How well do first-principles methods describe Ba3Zn2As4 (C2/m)?

Volume: experiment: 28.08 Å³/atom (296 K, diffraction) | calculated: HISS 27.97 Å³/atom; hybrid DFT (HSE06) 28.2 Å³/atom; r²SCAN+SOC 28.14 Å³/atom; DFT (PBE) 28.71 Å³/atom; r²SCAN+rVV10 27.64 Å³/atom; DFT (PBEsol) 27 Å³/atom; MACE-MPA-0 (machine-learned potential) 28.7 Å³/atom; PET-OMat-S+D3(BJ) (machine-learned potential) 27.57 Å³/atom; DFT (r2SCAN) 28.15 Å³/atom; PET-OMat-S (machine-learned potential) 28.91 Å³/atom